Simulation summary

Formula  Space group  System  measured  Method  Calculated band gap [eV]
hexagonal Ti6BSi2  P-62m  -  -  LAK  0.00
tetragonal Hf2SnGeO8  I-4m2  -  -  r²SCAN  3.91
beta-cristobalite SiO2  I-42d  (110) surface, 8.8 Å film  bulk SiO2 (phase not stated): band gap = 8.95 eV  HSEsol  5.38
InAs  -  (110) thin film, about 13 Å thick, with nitrogen in place of the outermost arsenic  -  PBE+D2  0.00
monoclinic ZrS2  P2_1/c  -  ZrS2 (P-3m1): band gap = 1.82 eV  GGA-PBEsol  0.48
orthorhombic AgBiO2  Pmc2_1  -  -  GGA-PBEsol  0.77
InAlSb2  R3m  (11-20) surface, 9.0 Å film  -  HSE06@PBE  1.26
InGaP2  Cm  -  Ga0.5In0.5P (alloy, F-43m): band gap = 1.85 eV (direct)  HSE06@PBE  1.79
tetragonal MgCdGe2As4  I-4  -  -  HSE06  0.80
phenacite-type Ge3N4  -  (0001)-oriented surface, slab thickness = 4.6 Å  -  r²SCAN  0.64
diamond cubic Si  -  -  band gap = 1.11 eV (diamond, 298 K)  PBE0  1.93
monoclinic GaAlAsP  Cm  (010)-oriented surface, slab thickness = 5.9 Å  -  HSE06@PBE  1.08
trigonal HfSSe  P3m1  -  -  LDA  0.31
trigonal Tl2CO  P3m1  (11-20)-oriented surface, slab thickness = 5.8 Å  -  GGA-PBE  0.00
monoclinic ordered Hf0.5Ti0.5O2  Pc  -  Hf0.5Ti0.5O2 (orthorhombic, Pbcn): optical gap = 3.42 eV (film, annealed, indirect allowed transition, XPS Hf:Ti 0.38:0.62, optical absorption)  GW (G0W0 from PBEsol)  4.68
tetragonal BaO2  -  (001)-oriented surface, slab thickness = 10.4 Å  -  LDA  2.26
YAl5N6  P2/m  -  -  GGA-PBE  1.95
monoclinic ordered In0.5Ga0.5N  Cm  (010)-oriented surface, slab thickness = 8.4 Å  In0.5Ga0.5N (alloy, wurtzite, P63mc): band gap = 1.75 eV (film, 295 K, optical absorption)  GGA-PBEsol  0.78
TiSi2  -  (001) thin film, around 9 Å in thickness  -  PW91  0.00
MnP2GeSe6  C2  -  -  LDA  0.50
ferroelectric LiTaO3  R3c  (11-20) surface, 5.1 Å film  bulk LiTaO3 (R3c): band gap = 4.7 eV  LDA  3.78
cubic ordered In0.75Ga0.25N  P-43m  -  -  GGA-PBEsol  0.00
hexagonal Cs3AgO  P6_3/mmc  -  -  PBE0  2.98
monoclinic ordered Ga0.8Al0.2As  Cm  -  Ga0.8Al0.2As (alloy, F-43m): band gap = 1.76 eV (film, low temperature, -400 mV bias, photocurrent onset)  vdW-DF  0.51